DFT results

We ran r2SCAN+rVV10 on FrRhF6 (space group R-3) and found that its calculated electronic band gap is 0.2 eV.
We ran HSE06 on MnCo5As (space group P4/mmm) and found that its calculated electronic band gap is 0.0 eV.
We ran r2SCAN+rVV10 on Mo3Mn (space group Cmmm) and found that its calculated electronic band gap is 0.0 eV.
We ran PBE0 on Al4SiC4 (space group P63mc) (+2% uniaxial strain along [1-100]) and found that its calculated electronic band gap is 2.5 eV. As measured, unstrained Al4SiC4 (hexagonal wurtzite-type Al4SiC4, P63mc) has a band gap of 2.5 eV (phase modulated spectroscopic ellipsometry).
We ran HSE06 on SrRuZn (space group P-6m2) and found that its calculated electronic band gap is 0.0 eV.
We ran HSE06 on TaNO (space group C2/m) (-1.2% biaxial strain in the (100) plane) and found that its calculated electronic band gap is 3.5 eV. As measured, unstrained TaNO (C2/m) has a band gap of 2.03 eV (powder, optical).
When CaMg3O2S2 (space group No. 5) is calculated with LDA, the calculated electronic band gap is 2.6 eV.
We ran PBEsol on NbW3Mo2C3 (space group No. 156) and found that its calculated electronic band gap is 0.0 eV.
When Pt4Pd3In (space group No. 139) is calculated with BEEF-vdW, the calculated electronic band gap is 0.0 eV.
We ran SCAN on InGa3BP5 (space group No. 160) and found that its calculated electronic band gap is 0.4 eV.
When chalcopyrite CuAlSe2 (space group I-42d) (+2% biaxial strain in the (100) plane, other dimensions held) is calculated with ωB97X, the calculated electronic band gap is 6.6 eV. Experimentally, unstrained CuAlSe2 (I-42d) has a band gap of 2.6 eV.
When LaAuOSe (space group P4/nmm) is calculated with DD-RSH-CAM, the calculated electronic band gap is 1.6 eV.